Task: estimate the PBEsol result for PbGe7 (I-42m, no. 121).
Answer: density of states within about 0.2 eV of the Fermi energy 0.053 states/eV per atom

Q: What does PBE give for Ba2TiSnO6 (P4/mmm, no. 123) (at 10 GPa)?
A: The calculated VBM–CBM gap is 2.04 eV.

Q: What does PBE0 give for SrCa2MgSn2 (Pmn21, no. 31) (remark: doubtful: the step to a band edge, which was taken from another method's bands, may not hold here)?
A: The calculated direct band gap is 1.094 eV.

Q: What does MACE-MPA-0+D3(BJ) (machine-learned potential) give for SnCO4 (C2, no. 5)?
A: The lowest optical phonon frequency at Γ (imaginary shown as negative) is 65.33 1/cm.

Q: What does PBE give for AgAl (P63/mmc, no. 194) (on the lattice of CoAl) (remark: doubtful)?
A: The Fermi velocity averaged over the Fermi surface is 8.050 10⁵ m/s.

Q: What does LDA give for Ge2Bi2Te5 (R3m, no. 160) (+1.5% biaxial strain in the (0001) plane)?
A: The strain-induced change in total energy is 3.412 meV atom⁻¹ and the average in-plane stress (σxx + σyy)/2 (tensile > 0) is 1.179 GPa.

Q: What does PBEsol give for RhCo (R-3m, no. 166) (remark: not the ground state)?
A: The net magnetic moment μ is 0.90 μB/atom.

Task: estimate the r2SCAN result for In3Ga2AlP6 (Cm, no. 8).
Answer: ρ 4.211 g/cm3, ⟨dNN⟩ 2.424 Å, cell parameter a 17.54 Å, unit cell dimension b 4.008 Å, unit-cell edge length c 8.030 Å and lattice angle β of the conventional cell 103.3 degrees

Q: What does PBE give for Ti3AlN (Pm-3m, no. 221) (+1.5% biaxial strain in the (001) plane, other dimensions held)?
A: The strain-induced change in total energy is 6.288 meV atom⁻¹ and the average in-plane stress (σxx + σyy)/2 (tensile > 0) is 4.653 GPa.

Q: What does LDA give for a 2D form of HfZrSn2Se8 (+3% biaxial strain in its plane)?
A: The electron work function is 6.19 eV.

Q: What does PET-MAD-S 1.6+D3(BJ) (machine-learned potential) give for Cs2AgSbBr6 double perovskite (Fm-3m)?
A: The volume per atom is 34.5 Å³/atom.

Task: estimate the PBEsol result for Pt2IrIn (P4/mmm, no. 123).
Answer: density of states within about 0.2 eV of the Fermi energy 0.720 states/eV per atom, Fermi velocity averaged over the Fermi surface 4.739 10⁵ m/s, polycrystalline shear modulus in the Voigt-Reuss-Hill approximation 95.83 GPa, E_VRH 254.5 GPa, second-order elastic constant C11 328.3 GPa and second-order elastic constant C12 218.4 GPa

Task: estimate the Stillinger-Weber (force field) result for CdHgTe2 (Cm, no. 8) (Cm order with 56% unlike pairs).
Answer: volume per atom 33.8 Å³/atom

Task: estimate the PBEsol result for Tl2Te5 (I4/m, no. 87).
Answer: polycrystalline shear modulus in the Voigt-Reuss-Hill approximation 10.19 GPa, E_VRH 25.88 GPa, second-order elastic constant C11 38.03 GPa, second-order elastic constant C12 5.51 GPa, second-order elastic constant C13 9.79 GPa and second-order elastic constant C33 44.18 GPa

Task: estimate the PBE result for BaAlSiH (P3m1, no. 156) (+1% biaxial strain in the (0001) plane) (remark: without LO-TO splitting).
Answer: top zone-centre optical mode 1245 1/cm

Task: estimate the PBE+D3(BJ) result for Sn2S3Se (Cm, no. 8) (+1.5% biaxial strain in the (100) plane, other dimensions held).
Answer: lowest optical phonon frequency at Γ (imaginary shown as negative) 65.51 1/cm

Task: estimate the LDA result for PtPdNi2Ge4 (Pm, no. 6).
Answer: enthalpy of formation -0.42 eV atom⁻¹

Task: estimate the PW91 result for ReMoTe4 (P-6m2, no. 187).
Answer: calculated VBM–CBM gap 0.00 eV

Q: What does PBE give for Cs2Au2I3Cl3 (Fmm2, no. 42) (-1.2% uniaxial strain along [001])?
A: The volume per atom is 38.9 Å³/atom.

Task: estimate the PBE result for Mg16La6CrCd6 (Fm-3m, no. 225).
Answer: enthalpy of formation -0.16 eV atom⁻¹

Q: What does SevenNet-l3i5+D3(BJ) (machine-learned potential) give for LaBiAl2O6 (P4/nbm, no. 125)?
A: The maximum phonon frequency at Γ (simulation cell) is 749.9 1/cm and the relative energy E_rel (reference: I-42m ordering) is -2.039 meV atom⁻¹.

Task: estimate the PBEsol result for Mg3Cd (Pm-3m, no. 221) (+2.4% uniaxial strain along [001], other dimensions held) (remark: without LO-TO splitting).
Answer: top zone-centre optical mode 245 1/cm

Task: estimate the PBE result for TaNbN2 (Pmm2) (Pmm2 order with 33% unlike pairs).
Answer: ρ 11.46 g/cm3, ⟨dNN⟩ 2.229 Å, cell parameter a 2.891 Å, unit cell dimension b 2.956 Å and unit-cell edge length c 15.36 Å

Q: What does CHGNet 0.3.0 (machine-learned potential) give for cubic perovskite BaNbO3 (Pm-3m, no. 221) (+0.75% uniaxial strain along [110])?
A: The volume per atom is 14.4 Å³/atom.
Measurements on unstrained BaNbO3 (Pm-3m) find a volume of 13.18 Å³/atom (diffraction).